DFT results

WC gives PtNiSi2 (Pmc21) (-2% uniaxial strain along [010]) (remark: doubtful: it includes the strain energy of another functional's geometry) a strain-induced change in total energy of 0.251 meV atom⁻¹.
PBEsol gives CsMn2P2 (I4/mmm) (-0.8% biaxial strain in the (001) plane) a density of electronic states g(E) within roughly 0.2 eV on either side of the Fermi level of 0.668 states/eV per atom, a degree of spin polarisation around EF of -61.67 %, a maximum local spin moment of 1.744 Bohr magnetons, a strain-induced change in total energy of 1.212 meV atom⁻¹ and an average in-plane normal stress (+ tensile, − compressive) of -1.029 GPa. When unstrained CsMn2P2 (I4/mmm) is measured, the ordered moment is 2.94 μB (for Mn, 3.5 K, neutron powder diffraction).
PBEsol predicts that Cd2SeTe (P-4m2) has a computed Eg (direct) of 0.280 eV.
LDA gives Li2AuAgSn2 (P-6m2) (+2% biaxial strain in the (0001) plane) a cell length a of 4.725 Å, a c of 5.860 Å, a density ρ of 8.149 g/cm3, a mean nearest-neighbour (NN) spacing of 2.789 Å, a smallest first-neighbour distance of tin of 2.728 Å and a maximum distance from Sn to its first-shell neighbors of 3.101 Å.
AM05 predicts that GaAl6SbAs6 (Cm) (remark: doubtful) has a hole conductivity effective mass (directional harmonic mean) of 0.229 mₑ.
PBE gives Sn3GeSi2N8 (Pm) (-1% uniaxial strain along [001]) a computed band gap Eg of 1.08 eV.
MACE-MPA-0 (machine-learned potential) predicts that Lu3CuS3Te2 (P-62m) (+3% biaxial strain in the (10-10) plane, other dimensions held) has a strain-induced change in total energy of 15.24 meV atom⁻¹ and an average in-plane normal stress (+ tensile, − compressive) of 2.198 GPa.
PBEsol gives Sc2InN3 (C2/m) (+1.8% shear strain between [010] and [001]) a mean nearest-neighbour (NN) spacing of 2.230 Å, a smallest first-neighbour distance of scandium of 2.209 Å and a maximum distance from Sc to its first-shell neighbors of 2.293 Å.
PBEsol predicts that In4P3As (Cm) (remark: without LO-TO splitting) has a maximum zone-center phonon frequency (no LO-TO splitting) of 325 cm⁻¹.
HSE06@PBE predicts that Ge2SSe (P21/m) has a computed band gap Eg of 1.42 eV. As measured, Ge2SSe (alloy, Pnma) has a band gap of 1.28 eV (optical absorption).
PBE predicts that an atomically thin sheet of SnMgO2 (remark: doubtful) has an electron affinity χ of 1.26 eV.
PBEsol gives an atomically thin sheet of GeSSe (-2% biaxial strain in its plane) (remark: doubtful: the k-mesh, or the interpolation on it, may be too coarse; without LO-TO splitting) a maximum zone-center phonon frequency (no LO-TO splitting) of 369 cm⁻¹.
PBE predicts that HfZr2TiO8 (Pm) (+3% biaxial strain in the (001) plane, other dimensions held) has a CBM effective mass of 1.36 mₑ.
MACE-MPA-0 (machine-learned potential) gives GaAlO3 (R3c) (+0.8% uniaxial strain along [0001]) a strain-induced change in total energy of 0.578 meV atom⁻¹ and an applied uniaxial stress (σ > 0 for tension) of 2.493 GPa.
PBEsol predicts that chromium mononitride (I4/mmm) (-2.4% biaxial strain in the (100) plane) has a maximum local spin moment of 1.999 Bohr magnetons, a strain-induced change in total energy of 17.11 meV atom⁻¹ and an average in-plane normal stress (+ tensile, − compressive) of -13.28 GPa. When unstrained CrN (phase not stated) is measured, the ordered moment is 2.36 μB (for Cr, 4.2 K, low-temperature distorted phase, neutron diffraction).
r2SCAN predicts that KNiPS4 (P42/mnm) has a cell length a of 8.280 Å, a c of 10.83 Å, a density ρ of 2.299 g/cm3, a mean nearest-neighbour (NN) spacing of 2.245 Å, a smallest first-neighbour distance of phosphorus of 2.035 Å and a maximum distance from P to its first-shell neighbors of 2.038 Å.
LDA predicts that Ga3B3N5Sb (P3m1) (remark: doubtful) has a density of electronic states g(E) within roughly 0.4 eV on either side of the Fermi level of 0.249 states/eV per atom.
PBE gives PbSrCuO3 (Imm2) (on the lattice of BaSrCuO3) a density of electronic states g(E) within roughly 0.2 eV on either side of the Fermi level of 0.122 states/eV per atom.
MS2 predicts that Li2ZrN2 (P-3m1) has a volume per atom of 10.0 Å³/atom.
PBEsol+D3(BJ) gives NaCdHBr2 (Pmmm) (on the lattice of NaZnHBr2) a computed Eg (direct) of 2.364 eV.
LDA gives germanium diselenide (P-3m1) a C13 of 29.65 GPa, a C33 of 24.01 GPa, a C44 of 10.45 GPa and a Voigt-Reuss-Hill Poisson ratio ν_VRH of 0.299.
PBEsol predicts that K2TaNbO6 (P4/mmm) (+4.5% shear strain between [110] and [001]) has a strain-induced change in total energy of 7.749 meV atom⁻¹ and a τ of 4.359 GPa.
r²SCAN+rVV10 predicts that CoCu5Sn6 (P-3m1) (-2% uniaxial strain along [1-100]) has a density of electronic states g(E) within roughly 0.4 eV on either side of the Fermi level of 0.415 states/eV per atom.
r2SCAN gives copper chromium disulfide (P-3m1) a maximum local spin moment of 2.798 Bohr magnetons. When CuCrS2 (R3m) is measured, the ordered moment is 2.37 μB (for Cr, by neutron diffraction).
PBEsol predicts that Cs2SnGeI6 (P4/m) has a ΔHf of -1.07 eV atom⁻¹.
RPBE predicts that MoW3 (Fm-3m) has a computed band gap Eg of 0.00 eV.
PBE+D3(BJ) predicts that tsumoite (bismuth monotelluride) (+1.6% biaxial strain in the (0001) plane) has a cell length a of 4.498 Å, a c of 23.37 Å, a density ρ of 8.190 g/cm3, a mean nearest-neighbour (NN) spacing of 3.117 Å, a smallest first-neighbour distance of tellurium of 3.090 Å and a maximum distance from Te to its first-shell neighbors of 3.264 Å. In experiments on unstrained BiTe (P-3m1), a = 6.47 Å (298 K). In experiments on unstrained BiTe (tsumoite, P-3m1), the density is 8.23 g/cm³.
LAK gives Pb2Ge5Si5 (P3m1) a computed band gap Eg of 0.00 eV.
rev-vdW-DF2 predicts that Bi2Te3 (R-3m) has a lowest optical phonon frequency at Γ (imaginary shown as negative) of 40.78 cm⁻¹.
PBE gives Mo3Fe3Al2C2 (P-4m2) (at 2 GPa) a density of electronic states g(E) within roughly 0.2 eV on either side of the Fermi level of 0.808 states/eV per atom, a degree of spin polarisation around EF of -19.68 % and a maximum local spin moment of 1.686 Bohr magnetons.
AM05 predicts that RhCo (P-6m2) has an electronic density of states at the Fermi level N(EF) of 1.247 states/eV per atom, a Fermi velocity averaged over the Fermi surface of 3.356 10⁵ m/s, a degree of spin polarisation around EF of 0.33 % and a maximum local spin moment of 1.843 Bohr magnetons.
PBE gives rock-salt TaC (Fm-3m) (+1.5% uniaxial strain along [111]) (remark: doubtful: it includes the strain energy of another functional's geometry) a strain-induced change in total energy of 0.198 meV atom⁻¹.